Compound, Symmetry, Case, experimental value, Functional, Remark, Result
Ge2SSe, -, "nanosheet, ε_biax = +1% in plane", -, r2SCAN+rVV10, -, ionization potential 4.61 eV
tetragonal SbTeTh, P4/nmm, -, -, PBEsol, -, average DOS within approximately ±0.2 eV of the Fermi level 0.491 states/eV per atom; G_VRH 34.78 GPa; Hill Young's modulus EH 90.89 GPa; c11 112.4 GPa; c12 75.54 GPa; c13 51.22 GPa
cubic HfKLaO6Zr, F-43m, -, -, MACE-MPA-0 (machine-learned potential), -, average volume per atom 14.3 A^3/atom
CuP2, P21/c, +0.8% uniaxial strain along [010], unstrained CuP2 (P21/c): volume = 16.14 Å³/atom (diffraction), PBEsol, -, average volume per atom 15.6 A^3/atom
hexagonal silica, P6222, +0.75% [1-100]/[11-20] shear strain, -, non-SCC DFTB (tight binding), -, strain energy 0.127 meV atom⁻¹; shear component of the stress tensor 0.420 GPa
monoclinic GeNi4Si3, Pm, "+3% strain along the [100] axis, no transverse cell relaxation", -, PBEsol, "doubtful: the k-mesh, or the interpolation on it, may be too coarse", average DOS within approximately ±0.2 eV of the Fermi level 0.265 states/eV per atom
cubic strontium hydride, Fm-3m, -, "SrH2 (Pnma): volume = 14.93 Å³/atom (293 K, diffraction)", r²SCAN, -, average volume per atom 16.8 A^3/atom
MgGeO3, R-3, on the lattice of MgSiO3, "unstrained MgGeO3 (Pbca): optical gap = 5.68 eV (polycrystal, 295 K, diffuse reflectance)", PBE, -, calculated bandgap 4.47 eV
tetragonal BaHf4O12PbSr2, I4/mmm, (001) in-plane biaxial strain of +1%, -, r²SCAN, doubtful, hole eff. mass (directional harmonic avg.) 1.429 m_e; strain energy 3.242 meV atom⁻¹
orthorhombic tungsten molybdenum oxide (WMoO6), Cmcm, "Cmcm configuration, 100% heteroatomic pairs", -, PBE, "doubtful: the cells may differ in a second way, such as a distortion that only some of them made, so their differences needn't come from the stated change", average nearest-neighbor distance 1.819 Å
wurtzite ZnS, P63mc, +1.5% uniaxial strain along [1-100], -, PBE, -, ⟨ε⊥⟩ -0.416 %
Ge11C, P3m1, +1.6% biaxial strain in the (0001) plane, -, PET-OMat-S (machine-learned potential), -, average volume per atom 22.5 A^3/atom
hexagonal FGaHfN2, P-6m2, -, -, PBE, -, average electron effective mass 0.21 m_e
rhombohedral Ag2SeTe, R-3m, -, -, PBEsol, -, average volume per atom 21.6 A^3/atom
monoclinic yttrium scandium indium nitride (YScIn2N4), Cm, (100) in-plane biaxial strain of +2%, -, PET-MAD-S 1.6 (machine-learned potential), -, average volume per atom 13.1 A^3/atom
cubic CoMo intermetallic, Pm-3m, -, -, MACE-MPA-0 (machine-learned potential), not the ground state, enthalpy of formation 0.28 eV/atom